First-principles data

With PET-OMat-S (machine-learned potential), we obtain for trigonal Co2NiGe6 (P-3m1, no. 164) (remark: without LO-TO splitting) a highest zone-center phonon frequency of 254 cm-1.
As measured, Si3N4 (P63/m) has a highest zone-centre phonon of 1047 cm⁻¹ (Raman). Calculations on willemite-II silicon nitride (I-43d, no. 220) with DFT-PBEsol (remark: without LO-TO splitting) yield a highest zone-center phonon frequency of 920 cm-1.
Calculations on TiWCS (P-6m2) with PET-OMat-S (machine-learned potential) (remark: without LO-TO splitting) yield a highest zone-center phonon frequency of 666 cm-1.
Calculations on trigonal CdMnTe2 (P3m1, no. 156) with PET-OMat-S (machine-learned potential) (remark: not the ground state; without LO-TO splitting) yield a highest zone-center phonon frequency of 176 cm-1.
With DFT-PBEsol, we obtain for trigonal InGa2As3 (P3m1, no. 156) (-0.8% biaxial strain in the (10-10) plane) (remark: without LO-TO splitting) a highest zone-center phonon frequency of 258 cm-1.
When MgO (rocksalt, Fm-3m) is measured, the highest zone-centre phonon is 401 cm⁻¹ (powder, IR absorption). With optB88-vdW+U, we obtain for cubic magnesium oxide (F-43m, no. 216) (remark: without LO-TO splitting) a highest zone-center phonon frequency of 501 cm-1.
In experiments on unstrained La2O3 (P-3m1), the highest zone-centre phonon is 408 cm⁻¹ (single crystal, Raman spectroscopy). With DFT-PBEsol, we obtain for A-type lanthanum oxide (-1.5% biaxial strain in the (11-20) plane) (remark: without LO-TO splitting) a highest zone-center phonon frequency of 445 cm-1.
When unstrained InSe (gamma (layered), R3m) is measured, the highest zone-centre phonon is 227 cm⁻¹ (Raman). With PET-OMAD-S+D3(BJ) (machine-learned potential), we obtain for monoclinic indium monoselenide (C2/m, no. 12) (+1.5% uniaxial strain along [010]) (remark: without LO-TO splitting) a highest zone-center phonon frequency of 220 cm-1.
Calculations on alpha-tungsten carbide (-1.5% biaxial strain in the (0001) plane) with PET-OMat-S (machine-learned potential) (remark: without LO-TO splitting) yield a highest zone-center phonon frequency of 630 cm-1.
With PET-OMAD-S (machine-learned potential), we obtain for orthorhombic ScNbGa4 (F222, no. 22) (remark: without LO-TO splitting) a highest zone-center phonon frequency of 253 cm-1.
With PET-OMat-S (machine-learned potential), we obtain for rhombohedral RuTiSi4 (R-3m, no. 166) (remark: without LO-TO splitting) a highest zone-center phonon frequency of 379 cm-1.
Calculations on B2 YCu with DFT-PBEsol (remark: without LO-TO splitting) yield a highest zone-center phonon frequency of 164 cm-1.
With PET-OMAD-S (machine-learned potential), we obtain for monoclinic SrMgTe4 (P2_1/c, no. 14) (remark: without LO-TO splitting) a highest zone-center phonon frequency of 232 cm-1.
As measured, AlP (F-43m) has a zone-centre TO phonon of 54.5 meV (zincblende). With DFT-r2SCAN, we obtain for zinc-blende AlP (F-43m) (remark: without LO-TO splitting) a highest zone-center phonon frequency of 439 cm-1.
With MACE-MPA-0 (machine-learned potential), we obtain for As2OTe2 (P4/nmm) (remark: without LO-TO splitting) a highest zone-center phonon frequency of 295 cm-1.
With SevenNet-0+D3(BJ) (machine-learned potential), we obtain for Al2CO (P-6m2) (at 9 GPa) (remark: without LO-TO splitting) a highest zone-center phonon frequency of 772 cm-1.